wurtzite aluminum nitride, -3.6% biaxial strain in (10-10), no Poisson relaxation; HSE; computed E_g 6.21 eV; vs measured: unstrained AlN (wurtzite, P63mc): band gap = 6.02 eV (298 K)
BaGe2Br6 [C2/m], at the lattice parameters of PbGe2Br6; evGW0@r2SCAN; computed E_g 3.95 eV
V3N [P6_322], at the lattice parameters of Fe3N; HSE; computed E_g 0.00 eV; vs measured: unstrained V3N (phase not stated): band gap = 0 eV (metallic, no gap)
BaSrZnMoO6 [F-43m]; HSE; computed E_g 3.72 eV
PdGeSi [I4mm]; DFT-LDA; computed E_g 0.00 eV
K4ZnP2 [R-3m]; GW (G₀W₀@PBEsol); computed E_g 1.98 eV
CaCu2Se2 [P-3m1]; evGW0@PBEsol; computed E_g 1.34 eV
VTiSiC3 [P3m1], under 6 GPa pressure; HISS; computed E_g 0.00 eV
GaAlN2 [P4/mmm], +2% biaxial strain in (100), no Poisson relaxation; GGA-PBEsol; computed E_g 0.72 eV
Ca2SnGeSe4 [P2/m], -2.25% biaxial strain in the (001) plane; r²SCAN; computed E_g 1.32 eV
Rh5Ge3 [Cmmm], at the lattice parameters of Rh5Sn3; r2SCAN+SOC; computed E_g 0.00 eV; vs measured: unstrained Rh5Ge3 (Pbam): band gap = 0 eV (a metal, no gap)
InAl2PAs2 [I-4m2]; M05; computed E_g 2.90 eV
Zr3PtRh2Zn3 [P-62m], on the lattice of Zr3PtNi2Zn3; HSE; computed E_g 0.00 eV
Cs3Li3As2 [R-3m]; evGW@r2SCAN; computed E_g 2.35 eV
V2MoO8 [Cmm2], +1% uniaxial strain along [100]; MGGAC; computed E_g 1.37 eV
SnPbS2 [Pm]; r2SCAN0+SOC (remark: doubtful: the cells may differ in a second way, such as a distortion that only some of them made, so their differences needn't come from the stated change); computed E_g 1.31 eV; vs measured: SnPbS2 (Pnma): optical gap = 1.05 eV
La2AuZn [Pm]; HSE; computed E_g 0.00 eV
Ga2Al3N5 [R3m], -1.2% (0001) biaxial strain; GW (G₀W₀@r2SCAN); computed E_g 4.33 eV; vs measured: Al0.6Ga0.4N (alloy, wurtzite, P63mc): band gap = 4.72 eV (film, 295 K, optical transmission)
BaPtPb3 [I4mm]; HSE; computed E_g 0.00 eV
Nb2CoIr [P4/mmm]; HSE; computed E_g 0.00 eV
manganese germanium nitride [P6_3/mmc]; HSE; computed E_g 0.00 eV; vs measured: MnGeN2 (Pna21): band gap = 2.5 eV (powder, diffuse reflectance)
HgCdTe2 [P3m1]; HSEsol; computed E_g 0.00 eV
AgCuIn2Se4 [I-4], +4.5% shear strain between [001] and [100]; HISS; computed E_g 1.28 eV; vs measured: AgCuIn2Se4 (alloy, I-42d): band gap = 1.09 eV (film, 300 K, optical transmission)
YTiNbIr2 [I-4m2]; HSE; computed E_g 0.00 eV